Computed values

At the MACE-MPA-0+D3(BJ) (machine-learned potential) level, Hg4CdSTe4 (space group Imm2) shows a frequency of the lowest Γ-point optical mode (negative values denote imaginary frequencies) of 19.09 cm^-1.
At the DFT (PBEsol) level, fluorite PrO2 (space group Fm-3m) (at 4 GPa) shows a frequency of the lowest Γ-point optical mode (negative values denote imaginary frequencies) of 306.7 cm^-1.
According to DFT (PBEsol), SiGe11 (space group P3m1) has a frequency of the lowest Γ-point optical mode (negative values denote imaginary frequencies) of 38.95 cm^-1.
At the DFT (LDA) level, Zn3Pd2 (space group P4/mmm) shows a frequency of the lowest Γ-point optical mode (negative values denote imaginary frequencies) of 47.40 cm^-1.
At the DFT (r2SCAN) level, wurtzite CdSe (space group P63mc) shows a frequency of the lowest Γ-point optical mode (negative values denote imaginary frequencies) of 31.76 cm^-1.
At the PET-OMat-S (machine-learned potential) level, Ge5C3 (space group P-43m) (+2% uniaxial strain along [001], other dimensions held) shows a frequency of the lowest Γ-point optical mode (negative values denote imaginary frequencies) of 137.7 cm^-1.
According to DFT (PBEsol), Fe3Mn (space group P4/mmm) has a frequency of the lowest Γ-point optical mode (negative values denote imaginary frequencies) of 210.3 cm^-1.
At the PET-OMAD-S (machine-learned potential) level, Si8C7Ge (space group Pm) shows a frequency of the lowest Γ-point optical mode (negative values denote imaginary frequencies) of 115.4 cm^-1.
According to MACE-MPA-0 (machine-learned potential), GeSi3 (space group P3m1) has a frequency of the lowest Γ-point optical mode (negative values denote imaginary frequencies) of 116.0 cm^-1.
At the Tersoff (force field) level, SiGe (space group P-6m2) (-1.6% uniaxial strain along [11-20]) shows a frequency of the lowest Γ-point optical mode (negative values denote imaginary frequencies) of 84.55 cm^-1.
At the SevenNet-l3i5 (machine-learned potential) level, AlMn6Si (space group Pm-3) shows a frequency of the lowest Γ-point optical mode (negative values denote imaginary frequencies) of 121.5 cm^-1.
At the DFT (r2SCAN) level, AlInPSb (space group R3m) (-2% biaxial strain in the (0001) plane) shows a frequency of the lowest Γ-point optical mode (negative values denote imaginary frequencies) of 53.80 cm^-1.
At the DFT (LDA) level, α-SnO (space group P4/nmm) shows a frequency of the lowest Γ-point optical mode (negative values denote imaginary frequencies) of 119.2 cm^-1.
According to DFT (PBE), Cd5S2SeTe2 (space group I-4m2) has a frequency of the lowest Γ-point optical mode (negative values denote imaginary frequencies) of 28.19 cm^-1.
At the SevenNet-0 (machine-learned potential) level, FeCrO3 (space group R3c) shows a frequency of the lowest Γ-point optical mode (negative values denote imaginary frequencies) of 158.8 cm^-1.
At the DFT (PBEsol) level, AlGaScN3 (space group P3m1) shows a frequency of the lowest Γ-point optical mode (negative values denote imaginary frequencies) of 134.7 cm^-1, a mean high-frequency relative permittivity of 8.011 and a polarization-averaged long-wavelength refractive index of 2.830.
According to DFT (LDA), 3R-InCuO2 has a frequency of the lowest Γ-point optical mode (negative values denote imaginary frequencies) of 119.2 cm^-1.
According to PBE+D3(BJ), WMoSe4 (space group P-6m2) has a frequency of the lowest Γ-point optical mode (negative values denote imaginary frequencies) of 28.77 cm^-1.
At the PET-OMat-S+D3(BJ) (machine-learned potential) level, NdNaS2 (space group R-3m) (-1% biaxial strain in the (0001) plane) shows a frequency of the lowest Γ-point optical mode (negative values denote imaginary frequencies) of 123.0 cm^-1.
According to DFT (PBEsol), hexagonal HfB2 (+3% uniaxial strain along [0001], other dimensions held) has a frequency of the lowest Γ-point optical mode (negative values denote imaginary frequencies) of 425.5 cm^-1.
At the DFT (PBE) level, MgBa2TeO6 (space group Fm-3m) shows a frequency of the lowest Γ-point optical mode (negative values denote imaginary frequencies) of 116.9 cm^-1.
At the DFT (PBEsol) level, GeSiO4 (space group P2) shows a frequency of the lowest Γ-point optical mode (negative values denote imaginary frequencies) of 62.13 cm^-1, a mean high-frequency relative permittivity of 2.816 and a polarization-averaged long-wavelength refractive index of 1.678.
According to DFT (PBEsol), SnHfO4 (space group R-3m) (at 2.5 GPa) has a frequency of the lowest Γ-point optical mode (negative values denote imaginary frequencies) of 114.1 cm^-1, a mean high-frequency relative permittivity of 5.384, a polarization-averaged long-wavelength refractive index of 2.320 and a birefringence (ne − no) of -0.052.
At the DFT (PBEsol) level, β-Si3N4 (space group P63/m) shows a frequency of the lowest Γ-point optical mode (negative values denote imaginary frequencies) of 174.3 cm^-1 and a mean high-frequency relative permittivity of 4.307. As measured, it has an electronic permittivity of 4.
At the DFT (LDA) level, Si2CGe (space group I-42d) shows a frequency of the lowest Γ-point optical mode (negative values denote imaginary frequencies) of 155.2 cm^-1.
According to MACE-MPA-0 (machine-learned potential), AlGaAsSb (space group R3m) has a frequency of the lowest Γ-point optical mode (negative values denote imaginary frequencies) of 50.52 cm^-1.
At the MACE-MPA-0 (machine-learned potential) level, RbO4I (space group F-43m) shows a frequency of the lowest Γ-point optical mode (negative values denote imaginary frequencies) of -84.45 cm^-1.
At the PET-OMat-S (machine-learned potential) level, Cr2ZnMgO8 (space group P2) shows a frequency of the lowest Γ-point optical mode (negative values denote imaginary frequencies) of 20.77 cm^-1.
At the PET-OMAD-S (machine-learned potential) level, TiSiO4 (space group P-6m2) (+3% uniaxial strain along [1-100], other dimensions held) shows a frequency of the lowest Γ-point optical mode (negative values denote imaginary frequencies) of 44.89 cm^-1.
According to DFT (PBEsol), nickeline (NiAs) (space group P6_3/mmc) (at 10 GPa) has a frequency of the lowest Γ-point optical mode (negative values denote imaginary frequencies) of 136.3 cm^-1.
According to PET-OMAD-S+D3(BJ) (machine-learned potential), 2H-GaS (+4.5% biaxial strain in the (0001) plane) has a frequency of the lowest Γ-point optical mode (negative values denote imaginary frequencies) of 28.48 cm^-1.
At the r2SCAN+rVV10 level, ZrSiTe (space group P4/nmm) (remark: doubtful: it relaxed to a cell whose proportions differ from the given one's by over 8%) shows a frequency of the lowest Γ-point optical mode (negative values denote imaginary frequencies) of 73.46 cm^-1.